| formula | space group | system | method | remark | result | experimental value |
|---|---|---|---|---|---|---|
| Sr2ZrNbO6 | P4/mmm | - | DFT-PBE | - | average volume per atom 14.0 Å3/atom | - |
| ordered GaP0.5As0.5 | Pm | Pm site ordering, fraction of unlike pairs = 56% | r2SCAN+D3(BJ) | doubtful: it includes the strain energy of another functional's geometry | enthalpy of formation -0.47 eV/atom | - |
| Ti4VCN4 | Immm | - | GFN1-xTB (tight binding) | - | incompressibility 249 GPa | - |
| ordered LiTa0.5Nb0.5O3 | Amm2 | P = 10 GPa | PBE0@PBE | - | calculated minimum direct band gap 6.101 eV | - |
| TiSnSe4 | P-3m1 | - | DFT (LDA) | - | incompressibility 41 GPa | - |
| BaSnS2 | R-3m | - | DFT-PBEsol | - | enthalpy of formation -1.22 eV/atom | - |
| RuCoPtIr | P4mm | - | SevenNet-0 (machine-learned potential) | - | incompressibility 161 GPa | - |
| ordered Sn0.1Si0.9 | R3m | [11-20]–[0001] shear strain: +0.75% | DFT-PBE | - | average nearest-neighbor distance ⟨d_NN⟩ 2.382 Å; minimum first-shell distance around Si 2.349 Å; largest Si–ligand distance in the first coordination shell 2.612 Å | - |
| ordered In0.5Al0.5N | P3m1 | - | CHGNet 0.3.0+D3(BJ) (machine-learned potential) | - | average volume per atom 13.0 Å3/atom | - |
| rock-salt YbSe | - | (001) plane strained biaxially by +3% | TPSS | - | average volume per atom 26.9 Å3/atom | unstrained YbSe (Fm-3m): volume 22.67 Å³/atom (diffraction) |
| full-Heusler TiRu2Al | - | - | DFT-PBEsol | - | elastic stiffness constant C44 102.3 GPa; Voigt-Reuss-Hill Poisson ratio ν_VRH 0.308; longitudinal wave velocity of the polycrystalline aggregate 6.569 km/s; shear sound speed (polycrystalline) 3.460 km/s; Debye temperature from elastic constants 481.8 K | - |
| ScIn2GaO6 | R3 | -1% [1-100] uniaxial strain | DFT (LDA) | - | CBM effective mass 0.29 m0 | - |
| YCl3 | P63/m | - | LDA (VWN) | - | calculated minimum direct band gap 3.800 eV | - |
| AlGaPAs | I212121 | - | DFT-PBEsol | - | average volume per atom 21.5 Å3/atom | - |
| AlBN2 | P3m1 | - | GW (G0W0@PBE) | - | calculated band-gap energy 5.60 eV | - |
| ordered MoS0.5SeTe0.5 | Pm | - | PET-OMat-S+D3(BJ) (machine-learned potential) | - | VRH shear modulus G 35.17 GPa; polycrystalline Young's modulus (Hill) 87.59 GPa; Voigt-Reuss-Hill Poisson ratio ν_VRH 0.245 | - |
| IrCo2NiSi4 | Pm | - | MACE-MPA-0 (machine-learned potential) | doubtful: it relaxed to a cell whose proportions differ from the given one's by over 8% | incompressibility 180 GPa | - |
| YFeO3 | Pm-3m | - | DFT-HSE06 | - | magnetic moment per atom 1.00 μB per atom | - |
| NbRu | P-6m2 | - | MACE-MPA-0 (machine-learned potential) | without LO-TO splitting | top zone-centre optical mode 95 cm⁻¹ | - |
| TiFeO3 | Cmcm | - | DFT-PBE | - | average volume per atom 9.9 Å3/atom | TiFeO3 (R-3): volume 10.53 Å³/atom (diffraction) |
| Ga8P3NAs4 | R3m | - | revPBE | - | average volume per atom 21.9 Å3/atom | - |
| BAlPSb | P3m1 | - | DFT-PBEsol | - | DOS within ~0.2 eV of E_F 0.347 states/eV per atom; mean Fermi velocity ⟨v_F⟩ 8.753 10⁵ m/s | - |
| ordered BaZr0.5Ti0.5O3 | P4/mmm | (001) plane strained biaxially by +1.5% | DFT-PBE | - | average volume per atom 14.3 Å3/atom | - |
| LuIn3 | Pm-3m | - | DFT (LDA) | - | average volume per atom 22.1 Å3/atom | volume 23.59 Å³/atom (diffraction) |